Task: estimate the r2SCAN meta-GGA result for BaSrSbVO₆ (Pm).
Answer: total magnetic moment per atom 0.07 μB per atom

Task: estimate the DFT (PBE) result for HfTiVN₃(010) surface (Imm2) (t_film = 6.5 Å) (remark: doubtful).
Answer: total magnetic moment per atom 0.00 μB per atom

Q: What does DFT (PBEsol) give for Nb3Co8 (C2/m)?
A: The total magnetic moment per atom is 0.52 μB per atom.

Q: What does DFT (PBE) give for NiAs-type chromium antimonide(101̄0) surface (t_film = 13.9 Å)?
A: The total magnetic moment per atom is 1.45 μB per atom.

Q: What does DFT (PBE) give for VGeO4 (Cmmm)?
A: The total magnetic moment per atom is 0.16 μB per atom.

Q: What does DFT (PBE) give for TiFeB2 (Pmn21) (remark: not the ground state)?
A: The total magnetic moment per atom is 0.33 μB per atom.

Q: What does r2SCANh give for MnCdV₂O₇ (C2) (remark: not the ground state)?
A: The total magnetic moment per atom is 0.45 μB per atom.

Task: estimate the DFT (PBE) result for Co4Ni3PtB4 (Amm2).
Answer: total magnetic moment per atom 0.28 μB per atom

In the lab, NiFe (alloy, Fm-3m) shows a saturation moment per atom of 1.64 μB (magnetic induction).
Task: estimate the DFT (PBEsol) result for NiFe (C2/m).
Answer: total magnetic moment per atom 1.57 μB per atom

Task: estimate the DFT (PBEsol) result for AgCrTe₂ (P3̄m1).
Answer: total magnetic moment per atom 0.77 μB per atom

Task: estimate the WC result for a film with its surfaces parallel to the (111) planes of NiTi₂ (t ≈ 10 Å, outermost Ti atoms replaced with Ta).
Answer: total magnetic moment per atom 0.13 μB per atom

Q: What does HSEsol give for CrCS(100) surface (Pmn2₁) (t_film = 5.8 Å) (remark: doubtful: the cells may differ in a second way, such as a distortion that only some of them made, so their differences needn't come from the stated change)?
A: The total magnetic moment per atom is 0.33 μB per atom.

Task: estimate the AM05 result for MoNiSi(110) surface (F4̄3m) (t_film = 9.9 Å).
Answer: total magnetic moment per atom 0.28 μB per atom

Task: estimate the DFT (PBEsol) result for GdY (P6̄m2).
Answer: total magnetic moment per atom 3.83 μB per atom

Task: estimate the r2SCAN meta-GGA result for Fe₄Co₆MnPdNi₄ (Fmmm).
Answer: total magnetic moment per atom 1.81 μB per atom

Q: What does DFT (PBE) give for a film with its surfaces parallel to the (110) planes of CoFe (t ≈ 10 Å, outermost Fe atoms replaced with Al)?
A: The total magnetic moment per atom is 1.43 μB per atom.

Task: estimate the DFT (PBEsol) result for a film with its surfaces parallel to the (111) planes of Ni₃Fe (t ≈ 8 Å, outermost Ni atoms replaced with Co).
Answer: total magnetic moment per atom 1.59 μB per atom

Q: What does revPBE give for MnCoB (Fmmm)?
A: The total magnetic moment per atom is 0.71 μB per atom.

Task: estimate the AM05 result for TiRuO4 (Cmmm).
Answer: total magnetic moment per atom 0.17 μB per atom

Task: estimate the vdW-DF-cx result for an atomically thin sheet of vanadium diselenide (P3̄m1) (4 layers thick) (remark: not the ground state).
Answer: total magnetic moment per atom 0.03 μB per atom

Task: estimate the DFT (PBE) result for Mn₂RuGe(100) surface (Ama2) (t_film = 4.1 Å).
Answer: total magnetic moment per atom 1.42 μB per atom

Q: What does DFT (PBEsol) give for the (110) surface of CrRu2Si (Fm-3m) (6.2 Å film) (remark: not the ground state)?
A: The total magnetic moment per atom is 0.45 μB per atom.

Task: estimate the DFT (PBE) result for perovskite gadolinium scandate(100) surface (t_film = 8.7 Å).
Answer: total magnetic moment per atom 1.40 μB per atom

Q: What does DFT-LDA give for dicobalt boride(101) surface (I4/mcm) (t_film = 4.8 Å)?
A: The total magnetic moment per atom is 0.65 μB per atom.

Q: What does DFT (PBEsol) give for Ti₂Co₃Al₃(112̄0) surface (R3m) (t_film = 5.5 Å)?
A: The total magnetic moment per atom is 0.57 μB per atom.

Q: What does DFT (PBEsol) give for an atomically thin sheet of GeCrTe₃?
A: The total magnetic moment per atom is 0.60 μB per atom.

Task: estimate the DFT (PBE) result for MnFe₂CoNi₂(001) surface (P2/m) (t_film = 6.1 Å).
Answer: total magnetic moment per atom 2.05 μB per atom

Q: What does DFT-LDA give for Fe₂CoNi(100) surface (Imm2) (t_film = 6.2 Å)?
A: The total magnetic moment per atom is 1.98 μB per atom.

Task: estimate the DFT (PBE) result for Rh2Co4Ni (Imm2).
Answer: total magnetic moment per atom 1.15 μB per atom

Q: What does rev-vdW-DF2 give for manganese(II) iodide (P3̄m1) (remark: not the ground state)?
A: The total magnetic moment per atom is 1.67 μB per atom.

Q: What does DFT (PBEsol) give for FeCoPd(110) surface (I4mm) (t_film = 3.9 Å)?
A: The total magnetic moment per atom is 1.79 μB per atom.

Q: What does DFT-LDA give for TiMoFe₂(110) surface (P4/mmm) (t_film = 4.2 Å)?
A: The total magnetic moment per atom is 0.00 μB per atom.